First-principles data

crystal; space group; case; functional; remark; result; measured
antiperovskite Mn4N; -; -; DFT (r2SCAN); doubtful; cell volume per atom 12.7 Å³/atom; volume 11.57 Å³/atom (diffraction)
tetragonal Ba2ScTaO6; No. 123; -; DFT (r2SCAN); doubtful; conduction-band effective mass 0.47 m_e; -
trigonal Ge3Sb4; No. 159; -; DFT-PBEsol; -; lowest zone-centre optic mode frequency (negative when imaginary) 21.92 cm⁻¹; -
orthorhombic Fe3NiB2; No. 42; -2% biaxial strain in the (001) plane; DFT (LDA); -; "first-shell Fe bond distance (max.) 2.697 Å; lattice strain perpendicular to the (001) planes 2.235 %"; -
Zn2SnSiO6; R3; +1% biaxial strain in the (0001) plane; optB88-vdW; -; theoretical VBM–CBM gap 2.02 eV; -
orthorhombic Sr2HfNbO6; No. 47; -; MACE-MPA-0 (machine-learned potential); -; bulk modulus B_0 162 GPa; -
monoclinic Mg6SSe5; No. 8; -; DFT-PBE; -; "volumetric mass density 3.025 g/cm^3; mean NN distance 2.550 Å; a-axis lattice constant 15.44 Å; b-axis lattice constant 4.220 Å; cell parameter along the c axis 9.980 Å; β angle of the conventional unit cell 104.7 °"; -
tetragonal NaAgLu2O4; No. 119; -; DFT-PBEsol; -; "volumetric mass density 8.769 g/cm^3; a-axis lattice constant 4.467 Å; cell parameter along the c axis 10.34 Å; ⟨d_NN⟩ (Ag site, 4-fold coordination) 2.264 Å"; -
trigonal K2AgF3; No. 164; -; DFT-PBE; -; formation enthalpy -2.28 eV atom⁻¹; -
orthorhombic AgInAsCl; No. 24; +2% biaxial strain in the (001) plane, other dimensions held; DFT-PBE; -; "mean NN distance 2.599 Å; minimum distance from Ag to its nearest neighbors 2.545 Å; first-shell Ag bond distance (max.) 2.545 Å"; -
orthorhombic TaOS; No. 31; -; DFT-PBE; -; electronic DOS in a window of about ±0.2 eV centered on the Fermi energy 0.450 states/eV per atom; -
La2CoNiS6; R-3; -; MACE-MPA-0 (machine-learned potential); -; single-crystal elastic constant C44 22.08 GPa; -
orthorhombic TiSO5; No. 62; +1.6% biaxial strain in the (100) plane; DFT-PBE; -; "first-shell S bond distance (max.) 1.496 Å; lattice strain perpendicular to the (100) planes -1.073 %"; -
3C-SiC; No. 216; -2.4% uniaxial strain along [001]; DFT (LDA); -; cell volume per atom 10.0 Å³/atom; unstrained SiC (F-43m): volume 10.35 Å³/atom (diffraction)
tetragonal Ti2Mo2CN; No. 119; -; DFT-PBEsol; -; cell volume per atom 12.4 Å³/atom; -
austenite (Fe); -; -; PET-OMat-S (machine-learned potential); -; "aggregate compressional wave velocity V_P 5.201 km/s; polycrystalline shear wave velocity 3.338 km/s; elastic Debye temperature θ_D 501.3 K"; "Fe (Im-3m): transverse speed of sound 3.22 km/s (soft iron); Fe (bcc, Im-3m): longitudinal speed of sound 5912 m/s (polycrystal); Fe (phase not stated): Debye temperature 453 K (32 to 95 K, calorimetric, heat capacity Debye fit)"
pyrochlore Cd2Ta2O7; -; -; HSEsol; -; theoretical VBM–CBM gap 3.52 eV; band gap 3.35 eV
tetragonal BaHfS3; No. 99; -; GW (G0W0 from PBE); -; theoretical VBM–CBM gap 1.33 eV; -
tetragonal Ba2SnZrO6; No. 123; -; HSE06@PBE; -; theoretical VBM–CBM gap 3.96 eV; BaZr0.5Sn0.5O3 (alloy, Pm-3m): band gap 4.2 eV (UV-vis diffuse reflectance at room temperature)
Sc6C5N; C2/m; -; DFT (LDA); -; cell volume per atom 11.9 Å³/atom; -
PtNi2; P2/m; +0.5% biaxial strain in the (001) plane; EAM (force field); -; cell volume per atom 11.9 Å³/atom; -
MgNiFe4O8; R3m; -; hybrid DFT (HSE06); not the ground state; theoretical VBM–CBM gap 2.40 eV; MgNiFe4O8 (alloy, Fd-3m): band gap 1.92 eV (nanostructure, UV-visible spectroscopy)
wurtzite Si0.5Ge0.5; -; +1.2% uniaxial strain along [11-20]; GW (G0W0 from LDA); -; theoretical direct gap E_g,dir 0.693 eV; -
Ta2S5; I4/mmm; -; DFT-PBEsol; -; formation enthalpy -0.54 eV atom⁻¹; -
tetragonal TlGaBi2; No. 123; -; SevenNet-0 (machine-learned potential); -; bulk modulus B_0 35 GPa; -
trigonal In3Ga2AlSb6; No. 156; -; DFT-PBE; -; formation enthalpy -0.11 eV atom⁻¹; -
tetragonal ordered Ge0.5Si0.5O2; No. 113; -2.4% biaxial strain in the (100) plane; DFT-PBEsol; -; cell volume per atom 8.5 Å³/atom; -
W5MoN6; P-6m2; +1.5% biaxial strain in the (0001) plane, other dimensions held; revPBE; -; electronic DOS in a window of about ±0.4 eV centered on the Fermi energy 0.567 states/eV per atom; -
InS; -; freestanding sheet, +3.2% uniaxial strain in its plane, at right angles to a shortest lattice vector, other dimensions held; DFT-PBEsol; doubtful; hole effective mass (harmonic mean over directions) 3.539 m_e; -
hexagonal SiCoGe; No. 189; -; DFT (LDA); -; electronic DOS in a window of about ±0.2 eV centered on the Fermi energy 0.701 states/eV per atom; -
orthorhombic MgZn2O3; No. 44; -; DFT-PBEsol; -; first-shell O bond distance (max.) 1.981 Å; -
rock-salt LaSe; Fm-3m; -; DFT (r2SCAN); -; "electronic DOS in a window of about ±0.2 eV centered on the Fermi energy 0.589 states/eV per atom; mean Fermi velocity ⟨v_F⟩ 7.050 10⁵ m/s"; -